First-principles data

Crystal & Symmetry & Case & Functional & Calculated electronic band gap [eV] & measured \\
\hline
Ca4LiNaRb2I12 & C2/m & - & r2SCAN+rVV10 & 4.24 & - \\
AgLi2Sb & Cmcm & - & r2SCAN+rVV10 & 0.44 & - \\
WBAs & Cmcm & - & r2SCAN meta-GGA & 0.00 & - \\
Ge7As & P-3m1 & - & r2SCAN+rVV10 & 0.00 & - \\
InScO & R-3m & - & r2SCAN meta-GGA & 0.00 & - \\
GaInSeS2 & P-3m1 & - & HSE06+D3 & 2.04 & - \\
KSnO5As & Pna21 & - & HSE06 hybrid DFT & 4.27 & - \\
GaInN2 & Pna21 & - & r2SCAN+rVV10 & 0.98 & In0.5Ga0.5N (alloy, wurtzite, P63mc): band gap 1.75 eV (film, 295 K, optical absorption) \\
TcNb10UBi4O36 & P-1 & - & HSE06 hybrid DFT & 2.76 & - \\
Bi3SbS6 & P21/m & - & DD-RSH-CAM with spin-orbit coupling & 1.14 & - \\
Be2AsBr & I-42d & - & HSE06 hybrid DFT & 3.00 & - \\
NbBO4 & I41/amd & - & HSE06 hybrid DFT & 4.30 & - \\
Cd3S3HCl & P21/m & - & r2SCAN+rVV10 & 2.09 & - \\
FrBO2 & Pnma & - & HSE06 hybrid DFT & 4.82 & - \\
SrGeSF & R-3m & - & HSE06 hybrid DFT & 0.37 & - \\
Ca3SrN2F2 & R-3m & - & HSE06 hybrid DFT & 2.83 & - \\
Sn2Ca5Te8 & Immm & - & r2SCAN meta-GGA & 0.00 & - \\
Sn3Na2GeAs4 & R3m & - & HSE06 hybrid DFT & 0.00 & - \\
Ir2MgS4 & Fd-3m & - & r2SCAN meta-GGA & 1.41 & - \\
GaGeSe & R-3m & start: r²SCAN & GW (G0W0@r2SCAN) & 1.17 & - \\
Nb8B8O31S & Cm & - & r2SCANh & 2.95 & - \\
TiNaS4 & P21/c & - & DD-RSH-CAM & 2.51 & - \\
CuSc23Se24S24 & P1 & - & r2SCAN meta-GGA & 0.19 & - \\
Zn4MgO5 & I-4 & - & HSE06 hybrid DFT & 2.93 & Zn0.8Mg0.2O (alloy, wurtzite, P63mc): optical gap 3.75 eV (film, 300 K, nominal composition, Mg fraction 0.1725 by EDX, Tauc plot of absorption) \\
FeAl31O48 & P1 & - & HSE06 hybrid DFT & 3.96 & - \\
IrCo3Ge6Te2 & P1 & - & r2SCAN meta-GGA & 0.00 & - \\
SrRb3IO6 & C2/m & - & r2SCAN meta-GGA & 2.50 & - \\
Al13Zr5Ge2 & Immm & - & r2SCAN meta-GGA & 0.00 & - \\
Bi2Cr3O12 & C2/c & - & r2SCAN+rVV10 & 1.80 & - \\
Mg32Cs8Sb3As21 & P4mm & - & HSE06 hybrid DFT & 1.77 & - \\
Zn4GeTe5 & P3m1 & - & HSE06 hybrid DFT & 1.61 & - \\
Nb8HgP4Se8 & P-6m2 & - & r2SCAN+rVV10 & 0.00 & - \\